Simulation summary

HfVAl (P4/nmm, No. 129) (with the lattice vectors of HfVGa) was studied in r²SCAN, where its out-of-plane (c-axis) ρλ product equals 16.91 10⁻¹⁶ Ω m². LuCuGe (P63mc) was studied in PET-OMAD-S (machine-learned potential), where its ΔH_f equals -0.67 eV atom⁻¹. L12 Cu3Al was studied in PET-OMAD-S (machine-learned potential), where its shear modulus (VRH average) equals 51.27 GPa, its VRH Young's modulus equals 136.7 GPa, its energy relative to the Fm-3m phase equals -11.95 meV atom⁻¹ and its Poisson's ratio ν_H in the Hill approximation equals 0.333. Experimentally, Cu3Al (bcc, Im-3m) has a Young's modulus of 81.4 GPa (polycrystal, 873 K). rock-salt AgCl (Fm-3m) (+1.6% uniaxial strain along [111]) was studied in r²SCAN, where its cell volume per atom equals 21.3 Å³ per atom. In experiments on unstrained AgCl (Fm-3m), the volume is 21.33 Å³/atom (diffraction). Within r²SCAN, CuScSn (P6_3mc, No. 186) is found to have a wavenumber of the lowest-lying optical phonon at the Brillouin zone centre (negative if imaginary) of 99.55 cm-1. GePb5C2 (P3m1, No. 156) was studied in HSE (remark: without LO-TO splitting), where its highest Γ-point phonon frequency equals 700 cm-1. Within LDA, MgCd4Te5 (I-4, No. 82) is found to have an effective mass of electrons of 0.07 m₀. Within LDA, Ag2HgSiS3Te (Cm, No. 8) is found to have a calculated minimum vertical band gap of 0.361 eV.